{"formula": "willemite-II Si3N4", "sg": "I-43d", "case": "B substituting for Si, 1 in 12", "xc": "DFT (r2SCAN)", "calculated widest band gap in the vicinity of the Fermi level [eV]": 4.234, "calculated E_LUMO − E_HOMO [eV]": 0.000, "experimental value": "undoped Si3N4 (amorphous): band gap = 5.0 eV (stoichiometric)"}
{"formula": "cubic Na3SbS4(001)", "case": "slab thickness = 17.8 Å", "xc": "DFT (LDA)", "valence band maximum below the vacuum level [eV]": 6.17}
{"formula": "Tl3VSe4", "sg": "I-43m", "case": "As substituting for Se, 25% As", "xc": "DFT (PBEsol)", "unit-cell parameter a [Å]": 7.562, "mean nearest-neighbor distance dNN of the dopant site [Å]": 2.421, "ΔV/V (per-atom volumes) [%]": -6.184}
{"formula": "PtSSe", "sg": "P-3m1", "xc": "PBE+D3(BJ)", "remark": "doubtful", "DOS within ~0.2 eV of EF [states/eV per atom]": 0.155}
{"formula": "CrSi(001)", "sg": "P213", "case": "slab thickness = 6.8 Å", "xc": "DFT (r2SCAN)", "remark": "doubtful", "DOS within ~0.2 eV of EF [states/eV per atom]": 0.810}
{"formula": "rhombohedral Ni3S2(10-11)", "case": "slab thickness = 4.1 Å", "xc": "DFT (r2SCAN)", "workfunction [eV]": 4.71}
{"formula": "InAlPAs(010)", "sg": "Pm", "case": "slab thickness = 6.1 Å", "xc": "DFT (PBE)", "calculated smallest direct gap [eV]": 0.529}
{"formula": "α-GeTe(11-20)", "sg": "R3m", "case": "slab thickness = 8.4 Å", "xc": "DFT (PBEsol)", "remark": "doubtful: it includes the strain energy of another functional's geometry", "surface energy [J m-2]": 0.35}
{"formula": "CoCu2", "sg": "Fm-3m", "xc": "DFT (PBE)", "E_f [eV atom⁻¹]": 0.66}
{"formula": "GaAl4P5", "sg": "R3m", "case": "(11-20) surface, 7.7 Å film", "xc": "DFT (LDA)", "remark": "doubtful: it includes the strain energy of another functional's geometry", "surface energy [J m-2]": 1.06}
{"formula": "LuScP2(110)", "sg": "P4/mmm", "case": "slab thickness = 10.9 Å", "xc": "DFT (PBEsol)", "remark": "doubtful: it includes the strain energy of another functional's geometry", "surface energy [J m-2]": 0.90}
{"formula": "Sb4S3Te3", "sg": "C2/m", "xc": "DFT (PBEsol)", "E_f [eV atom⁻¹]": -0.17}
{"formula": "Na", "sg": "Im-3m", "xc": "SCAN", "cell volume per atom [A^3/atom]": 37.5, "experimental value": "volume = 37.71 Å³/atom (5 K, diffraction)"}
{"formula": "MnBi2Se2Te2", "sg": "R-3m", "case": "freestanding sheet, 1-layer", "xc": "PBE+D3(BJ)", "EA [eV]": 3.84}
{"formula": "1T-TiSe2", "sg": "P-3m1", "case": "freestanding sheet, 4L", "xc": "PBE+D3(BJ)", "energy of cleavage [J m-2]": 0.61}
{"formula": "TiNiGe2", "sg": "Pmn21", "xc": "DFT (PBEsol)", "E_f [eV atom⁻¹]": -0.40}
{"formula": "PdSb2(001)", "sg": "C2/c", "case": "slab thickness = 9.0 Å", "xc": "MACE-MPA-0 (machine-learned potential)", "surface energy [J m-2]": 0.56}
{"formula": "Mg4SnSi3N8", "sg": "P-4", "case": "neutral H interstitial, 32-atom cell", "xc": "DFT (PBE)", "total spin moment per cell [μB]": 0.926, "largest local spin magnetic moment μ_spin [μB]": 0.562}
{"formula": "Ta3MoS8", "case": "freestanding sheet", "xc": "DFT (PBEsol)", "workfunction [eV]": 5.99}
{"formula": "FeCoSeTe", "sg": "Pmm2", "case": "freestanding sheet, 2L", "xc": "rev-vdW-DF2", "remark": "doubtful", "workfunction [eV]": 4.02}
{"formula": "Ga2AsSb", "sg": "P3m1", "xc": "DFT (PBEsol)", "DOS within ~0.4 eV of EF [states/eV per atom]": 0.059}
{"formula": "Hf2CSi", "sg": "Pmn21", "xc": "DFT (PBEsol)", "E_f [eV atom⁻¹]": -0.53}
{"formula": "rock-salt GaN", "xc": "DFT (PBEsol)", "calculated band gap Eg [eV]": 0.52, "experimental value": "GaN (P63mc): band gap = 3.39 eV (bulk)"}
{"formula": "LiC12", "sg": "P6/mmm", "case": "sheet, 1 layer", "xc": "PBE+D3(BJ)", "average nearest-neighbor distance ⟨dNN⟩ [Å]": 1.500, "thickness between the outermost atoms [Å]": 3.708, "unit-cell parameter a [Å]": 4.289}